Task: estimate the r²SCAN result for Ag6In2Sn intermetallic in P-1.
Answer: mean Bader basin volume (Ag) 18.8 Å³, mean Bader basin volume (In) 19.2 Å³ and mean Bader basin volume (Sn) 21.4 Å³

Q: What does r2SCAN+rVV10 give for SnHgAg2Se2S2 in Fmm2?
A: The electrons per atom (filled shells, Ag 4d) is 9.8, the band centre from the Fermi level (filled shells, Ag 4d) is -3.40 eV, the electrons per atom (filled shells, Hg 5d) is 10, the band centre from the Fermi level (filled shells, Hg 5d) is -6.92 eV, the electrons per atom (filled shells, Sn 5s) is 1.2 and the band centre from the Fermi level (filled shells, Sn 5s) is -8.76 eV.

Task: estimate the r²SCAN result for yttrium palladium silicide (Y3Pd4Si4) in Immm.
Answer: electrons per atom (filled shells, Y 4d) 2.0, band centre from the Fermi level (filled shells, Y 4d) -2.53 eV, electrons per atom (filled shells, Pd 4d) 9.2, band centre from the Fermi level (filled shells, Pd 4d) -3.96 eV, electrons per atom (filled shells, Si 3p) 3.0 and band centre from the Fermi level (filled shells, Si 3p) -3.21 eV

Task: estimate the r²SCAN result for LaNi2Zn9 intermetallic in I41/amd.
Answer: formation energy -0.32 eV per atom

Task: estimate the r2SCAN+U+rVV10 result for potassium silver manganese chloride (KAgMnCl4) in P21/m.
Answer: net magnetic moment 0.00 μB per atom

Q: What does r²SCAN give for sodium copper arsenide (Na5CuAs2) in P63/mmc?
A: The energy above hull is 19 meV/atom, the cohesive energy is 2.37 eV/atom and the density is 2.86 g/cm³.

Task: estimate the r²SCAN result for TiCu6Zn5 intermetallic in Cmmm.
Answer: electrons per atom (filled shells, Ti 3d) 3.2, band centre from the Fermi level (filled shells, Ti 3d) -2.04 eV, electrons per atom (filled shells, Cu 3d) 9.8, band centre from the Fermi level (filled shells, Cu 3d) -3.58 eV, electrons per atom (filled shells, Zn 3d) 10 and band centre from the Fermi level (filled shells, Zn 3d) -7.78 eV

Task: estimate the r²SCAN result for Nb3VMn4 intermetallic in P4/mmm.
Answer: site moments (V) -2.09 μB

Task: estimate the r²SCAN result for Sc4AgAu2Zn in R-3m.
Answer: calculated band gap 0.00 eV

Task: estimate the r²SCAN result for strontium indium germanide (Sr2In3Ge) in Cm.
Answer: bulk modulus 41 GPa

Q: What does r²SCAN give for Ag4Au3In2 intermetallic in P-1?
A: The absorption of a small sphere in water (400 to 700 nm) is 18 μm²/μm³ and the absorption of a small sphere in water (700 to 1350 nm) is 2.2 μm²/μm³.

Q: What does r2SCAN+rVV10 give for strontium samarium copper selenide (SrSmCuSe3) in Cmcm?
A: The formation energy is -1.80 eV per atom.

Q: What does r2SCAN+rVV10 give for calcium lanthanum silver telluride (CaLaAgTe3) in P21/m?
A: The distance to the next valence band is 0.14 eV.

Q: What does r2SCAN shifted to the HSE06 gap give for kyanite (Al2SiO5)?
A: The refractive index at long wavelengths is 1.67, the electronic permittivity is 2.80, the refractive index at 589 nm is 1.68, the birefringence at long wavelengths is 0.016, the birefringence at 589 nm is 0.017 and the Abbe number is 94.
Experiment gives Al2SiO5 (P-1) a refractive index of 1.72 (kyanite, at 589 nm, mineral) and a size of the birefringence of 0.016 (kyanite, single crystal, at 589 nm).

Task: estimate the r²SCAN result for palladium silver selenide (Pd8AgSe2) in Cm.
Answer: field gradient Vzz (Ag) 4.65 ×10²¹ V/m², field gradient's asymmetry (Ag) 0.24, field gradient Vzz (Se) 3.03 ×10²¹ V/m² and field gradient's asymmetry (Se) 0.24

Task: estimate the r²SCAN result for Ba2CuAu6Bi intermetallic in C2/m.
Answer: states at the Fermi level 0.34 per eV per atom

Task: estimate the r2SCAN+rVV10 result for TlGeF3 in P21/m.
Answer: volume 18.6 Å³ per atom

Q: What does r²SCAN give for La3Zr2TaN6 in C2/m?
A: The quadrupole coupling size (Ta) is 325 MHz and the highest NQR line (Ta) is 68.7 MHz.

Q: What does r²SCAN give for Sc2HfZn5 in I4/mmm?
A: The cohesive energy with spin-orbit coupling is 2.96 eV/atom.

Q: What does r²SCAN give for Ga2BaSiS6 in P1?
A: The r2SCAN gap without the coupling is 3.24 eV.
In the lab, Ga2BaSiS6 (alloy, R3) shows a band gap of 3.75 eV.

Q: What does r²SCAN give for lithium zirconium selenide (Li2ZrSe3) in C2/m?
A: The field gradient Vzz (Zr) is -1.00 ×10²¹ V/m², the field gradient's asymmetry (Zr) is 0.06, the quadrupole coupling size (Zr) is 4.24 MHz and the highest NQR line (Zr) is 1.27 MHz.

Task: estimate the r²SCAN result for ordered Sc3PTe1.5Se0.5 in C2/m.
Answer: mean interband ε2 from 800 to 2500 nm 13

Q: What does r2SCAN+rVV10 give for BaCaBi in P4/nmm?
A: The plasma frequency is 1.18 eV, the rms Fermi velocity is 2.50 ×10⁵ m/s, the resistivity times mean free path is 109 ×10⁻¹⁶ Ω m², the lowest plasma frequency is 1.17 eV, the highest plasma frequency is 1.21 eV and the resistivity times mean free path along best axis is 106 ×10⁻¹⁶ Ω m².

Q: What does r²SCAN give for PbTiP2O8 in C2/c?
A: The electron density of states mass is 7.9 m_e, the effective density of conduction states at 300 K is 5.6e+20 per cm³, the distance to the next conduction band is 0.00 eV, the hole mass is 3.7 m_e, the hole density of states mass is 4.9 m_e and the effective density of valence states at 300 K is 2.7e+20 per cm³.